At the B3LYP-D4/C-PCM level, the aqueous oxidation of the Si-Si bond of SiH(OH)-Si on an edge of a ten-atom cage cut from silicon and capped with H, as on a (100) face (a cluster model of silicon) by H2O2 (3 further explicit waters, etchant at 1 mol/L, multistep oxidation) (remark: this method missed its lab check) shows a G(top) − G(bottom) at 25 °C for the two points that set the ωB97M-V barrier of 80.9 kJ mol⁻¹. Experiment gives PdZn (P4/mmm) a = 2.899, c = 3.346 Å (diffraction). At the PBEsol level, beta1-PdZn shows a lattice parameter a of 2.860 angstrom and a c-axis length of 3.350 angstrom. At the r2SCAN+rVV10 level, the short-circuited NiSi2(111)/wz-Al0.67Sc0.33N(0001)/NiSi2(111) heterostructure with each electrode terminated by its Si plane (8 cation planes thick, ordered alloy with zigzag chains of the rarer cation, fluorite-type NiSi2 strained to fit the film, abrupt single-domain model, polarized from bottom to top, with one N moved from the film's outermost layer into the electrode at the bottom interface, one per 83 Å², neutral cell, planes counted from the interface that the polarization points away from) (remark: not checked against measurements; an electrode reconstructed; the defect is spread over several sites) shows an out-of-plane component of the cation–anion relative polar displacement for cation layer 1 of 0.46 angstrom, an out-of-plane component of the cation–anion relative polar displacement for cation layer 2 of 0.51 angstrom, an out-of-plane component of the cation–anion relative polar displacement for cation layer 3 of 0.51 angstrom, an out-of-plane component of the cation–anion relative polar displacement for cation layer 4 of 0.51 angstrom, an out-of-plane component of the cation–anion relative polar displacement for cation layer 5 of 0.51 angstrom and an out-of-plane component of the cation–anion relative polar displacement for cation layer 6 of 0.50 angstrom. According to r2SCAN, the fcc copper (111) junction with a 7-atomic-plane hcp titanium (0001) liner (layers given from bottom to top, coincidence supercell of 4:3:4 surface cells, strain ≤ 0.4%, close-packed directions rotated by 30° then 30° from one crystal to the next, leads in twin orientation) (remark: an idealized interface) has an interface distance d_int between Ti and the top Cu of 2.27 angstrom and a min. Ti-Cu bond distance (Ti to top Cu) of 2.49 angstrom. At the transition-state theory on HSE06-D3(BJ)//r2SCAN+rVV10 level, the reaction MoCl5 → MoCl4* + Cl* at a full inhibitor layer of aniline (bound by aniline + OH* → C6H6N* + H2O; 4.2 per nm²), less one molecule per cell, on amorphous HfO2 with 6.7 OH per nm² (1.19 nm² cell, gas at 10 Pa) (remark: not checked against measurements; from a constrained structure, not a true saddle; in the adsorbed product the ligand only bridges to the surface; one patch of a glass that a learned potential made; the product can fall back, so it assumes a further step that takes 1 s; with estimated vibrations) shows a log10 of the site-normalized net reaction rate in s⁻¹ at 250 °C, with competing channels neglected of -3.8, a log10 of the site-normalized net reaction rate in s⁻¹ at 400 °C, with competing channels neglected of -3.4 and a log10 of the site-normalized net reaction rate in s⁻¹ at 550 °C, with competing channels neglected of -5.2. According to B2GP-PLYP-D3(BJ)//ωB97X-D3(BJ), the gas-phase bond fission of SiCl2(OH) yielding SiCl(OH) + Cl (remark: not checked against measurements) has a bond dissociation energy at 0 K of 2.70 eV. At the r2SCAN+rVV10 level, a NaCl-type SrO–BaO superlattice with (110) orientation (3 and 1 cation planes in turn, stress-free, space group Pmmm, pseudocubic axes a ≤ b) (remark: not checked against measurements) shows a lattice parameter a of 5.243 angstrom, a b of 5.243 angstrom, a c-axis length of 5.249 angstrom, a formula unit volume Vfu of 36.07 Å³ and a largest departure of a unit-cell angle from 90° of 0.4 °. According to ωB97M-V/SMD//B3LYP-D4, the aqueous cleavage of the Si-N bond of Si(NH2)2F-N(SiH3)2 (a cluster model of silicon nitride) by H3PO4 (3 further explicit waters, etchant at 1 mol/L, associative path) (remark: this method missed its lab check; probably overstates the barrier, as another protonated group would leave first; ωB97M-V's Si-N barriers are far below those from measured etch rates) has a gas-phase ΔEel part of the activation Gibbs energy at 25 °C of 74.0 kJ mol⁻¹, a continuum solvation contribution to the Gibbs energy of activation at 25 °C of -27.1 kJ mol⁻¹, a ZPE contribution to ΔG‡ at 25 °C of -5.9 kJ mol⁻¹, a thermal enthalpy term in the activation free energy at 25 °C of -4.9 kJ mol⁻¹ and an activation entropy term −TΔS‡ at 25 °C of 10.4 kJ mol⁻¹.